DFT results

MgGaI3 [Pnma]
functional: DFT (r2SCAN)
mass density: 4.34 g cm⁻³
formation energy with respect to competing phases: 55 meV atom⁻¹
cohesive energy per atom: 2.51 eV per atom

CuTe2O4I [Pca21]
functional: r2SCAN+rVV10
E_f: -0.9 eV per atom

WPd2 [I4/mmm]
functional: DFT (r2SCAN)
theoretical bandgap: 0.0 eV

BaCaY2F10 [Cc]
functional: r2SCAN+rVV10
bulk modulus B0: 91 GPa

FeCo3(111) surface [Pm-3m]
functional: RPBE
RPBE adsorption energy of O: -0.21 eV

CsBa2Sr2Ca2H5S4 [I4/mmm]
functional: DD-RSH-CAM with spin-orbit coupling
theoretical bandgap: 4.2 eV

BaSrCuScO3Te [P4/nmm]
functional: hybrid DFT (HSE06)
theoretical direct band gap: 2.36 eV
theoretical band gap in the presence of spin-orbit coupling: 2.13 eV

In14NbTe14(111) surface [P-1]
functional: r2SCAN+rVV10
remark: perhaps lowered by a distortion
surface energy σ: 0.4 J m⁻²

CaLaN3(100) surface [I41md]
functional: DFT (r2SCAN)
ionization potential (IP): 2.3 eV

K3Sr5Ge4Ta4O24 [P4/mmm], neutral missing oxygen atom (v_O), O-rich
functional: DFT (r2SCAN)
formation enthalpy: 3.6 eV

Ta2NbCo3Si3 [Amm2]
functional: DFT (r2SCAN)
bulk modulus B0: 230 GPa

YScZr4V6N6 [Pmm2]
functional: DFT (r2SCAN)
mass density: 6.25 g cm⁻³
formation energy with respect to competing phases: 38 meV atom⁻¹
cohesive energy per atom: 6.19 eV per atom
DOS at EF: 0.42 per eV per atom

HfO2 [P-3m1]
functional: r2SCAN+rVV10
E_f: -3.5 eV per atom
measured: HfO2 (phase not stated): formation enthalpy = -1118 kJ/mol, or -3.862 eV/atom (298 K)

Sr3MgTa2O9 [P21/c], (100) surface
functional: DFT (r2SCAN)
surface energy σ: 1.4 J m⁻²

MgBeSiO4 [R3], no spin
functional: DFT (r2SCAN)
theoretical direct band gap: 5.80 eV

MgAl2O4 spinel [Fd-3m]
functional: hybrid DFT (HSE06)
V/N: 9 Å³/atom
measured: volume = 9.42 Å³/atom (diffraction)

SiS2 [Ibam]
functional: hybrid DFT (HSE06)
net magnetization: 0.0 Bohr magnetons per atom

Sm4MgRu [F-43m]
functional: DFT (r2SCAN)
remark: 4f levels left out
theoretical bandgap: 0.0 eV

MgHf3Zn2Al18 [Pmm2]
functional: DFT (r2SCAN)
net magnetization: 0.0 Bohr magnetons per atom

MnFe [Pmma]
functional: DFT (r2SCAN)
V/N: 13 Å³/atom

anatase-type ZrO2 [I41/amd]
functional: DFT (r2SCAN)
mass density: 4.75 g cm⁻³
formation energy with respect to competing phases: 48 meV atom⁻¹
cohesive energy per atom: 7.48 eV per atom
measured: ZrO2 (monoclinic, P21/c): density = 5.65 g/cm³; ZrO2 (phase not stated): cohesive energy = 7.573 eV per atom (heats of formation)

AgZnAsO4 [P63]
functional: hybrid DFT (HSE06)
theoretical direct band gap: 2.80 eV
theoretical band gap in the presence of spin-orbit coupling: 2.73 eV

Sc4Mg2HfTaAs8 [Cmmm], hydrogen interstitial defect (H_i)
functional: DFT (r2SCAN)
binding energy of a single interstitial H atom: -0.86 eV
change in cell volume induced by one extra hydrogen atom: 4.9 Å3
ΔM_tot of the cell on adding one H atom: 0.00 μB

CoMn3MoN5 [Pnma]
functional: DFT (r2SCAN)
bulk modulus B0: 224 GPa

Zr10Ni4Pt6In6Sb3Te [P1]
functional: DFT (r2SCAN)
V/N: 21 Å³/atom

Gd3Bi2O8 [Cm]
functional: DFT (r2SCAN)
V/N: 16 Å³/atom

TmCuO2 [P63/mmc]
functional: hybrid DFT (HSE06)
E_f: -2.6 eV per atom

Ga9As8N [P1]
functional: hybrid DFT (HSE06)
net magnetization: 0.0 Bohr magnetons per atom

Rb2MgO2 [P42/mbc]
functional: hybrid DFT (HSE06)
E_f: -1.5 eV per atom

Pb3HfO8 [P2/c]
functional: hybrid DFT (HSE06)
V/N: 13 Å³/atom

KB4C2N3(100) surface [Amm2]
functional: DFT (r2SCAN)
remark: may be polar
surface energy σ: 0.5 J m⁻²

AlCrV2O6 [Ibca]
functional: hybrid DFT (HSE06)
maximum local magnetic moment: 2.44 μB
E(lowest non-FM order) − E(FM): -16 meV per magnetic atom